Experiment gives BaTiO3 (P4mm) at ambient pressure a highest zone-centre phonon of 515 cm⁻¹ (single crystal, Raman). Within rigid-ion Morse (force field), tetragonal BaTiO3 in P4mm (at 5 GPa) (remark: doubtful; without LO-TO splitting) is found to have a highest zone-center phonon frequency of 669 cm-1.